Crystal; Symmetry; System; Theory; Remark; Calculated E_gap [eV]; experimental value
hexagonal magnesium telluride (MgTe); No. 181; (10-10) slab, 10.3 Å thick film; HSE06@PBE; -; 2.7; bulk MgTe (F-43m): band gap = 3.67 eV (2 K)
monoclinic LaYAg2W4O16; No. 5; -; PBE0; -; 5.1; -
orthorhombic InGaAlAs3; No. 44; (010) slab, 10.4 Å thick film; PBE0@PBE; -; 2.1; -
tetragonal PbSnO2; No. 99; sheet, 2 layers thick; HSE06@PBE; -; 2.1; -
RuCo; P-3m1; (10-10) surface, 4.6 Å film; PBE; -; 0.0; -
rhombohedral WSSe; No. 160; sheet, 3 layers thick; HSE06@PBE; -; 1.0; WSSe (R3m): optical gap = 1.77 eV (film, 1 layer, 295 K, micro-photoluminescence peak)
monoclinic TiZrSn2S8; No. 12; -; PBEsol; doubtful: the gap is so narrow that the bands may be crossed or inverted; 0.1; -
rhombohedral CsKPtCl3Br3; No. 160; (11-20) slab, 7.5 Å thick film; PBEsol; -; 1.7; -
tetragonal germanium diselenide (GeSe2); No. 122; (110) slab, 10.7 Å thick film; PBEsol; -; 1.4; bulk GeSe2 (amorphous): optical gap = 2.2 eV (optical absorption)
monoclinic BiSbSeTe2; No. 12; sheet, 3 layers thick; r2SCAN+rVV10; -; 0.4; -
orthorhombic CdHg2Te3; No. 44; (010) slab, 13.8 Å thick film; HSE06+D3(BJ); -; 1.3; -
monoclinic HfPtS4; No. 10; sheet, 1-layer; LDA; -; 0.7; -
MgZnO2; P3m1; (11-20) surface, 9.8 Å film; HSE06@PBE; -; 3.9; MgZnO2 (alloy, P63mc): band gap = 4.5 eV (film)
hafnium oxide (HfO2); -; (100) film, t ≈ 9 Å, outermost Hf atoms replaced with Sn; HSE06; -; 1.9; -
trigonal magnesium plumbide (Mg2Pb); No. 164; -; PBEsol; -; 0.0; -
wurtzite aluminum nitride; No. 186; -; LAK; -; 5.3; band gap = 6.2 eV (wurtzite, 300 K, direct)
monoclinic HZO (HfZrO4); No. 11; (010) slab, 3.6 Å thick film; PBE; -; 3.6; -
Fe3PtNi2; C2/m; -; PBEsol; -; 0.0; -
WMoSe4; C2/m; -; LDA; -; 0.9; Mo0.5W0.5Se2 (monolayer, P63/mmc): optical gap = 1.57 eV (monolayer, 300 K, photoluminescence)
chalcopyrite AgInS2; I-42d; (110) surface, 6.2 Å film; HSE06@PBE; -; 2.5; bulk AgInS2 (chalcopyrite, I-42d): band gap = 1.9 eV (direct, at unspecified low temperature, electroreflectance)
orthorhombic GeSiO4; No. 20; (110) slab, 15.0 Å thick film; HSE06@PBE; -; 5.9; -
cubic Mg3SnSe4; No. 221; -; WC; -; 0.0; -
3R-tungsten disulfide; No. 160; -; vdW-DF-cx; -; 0.9; optical gap = 2.07 eV (3R)
monoclinic arsenic triselenide (As2Se3); No. 14; sheet, 2 layers thick; LDA; -; 1.0; bulk As2Se3 (monoclinic, P21/c): optical gap = 2.0 eV (single crystal, 10 K, direct-transition fit to absorption edge)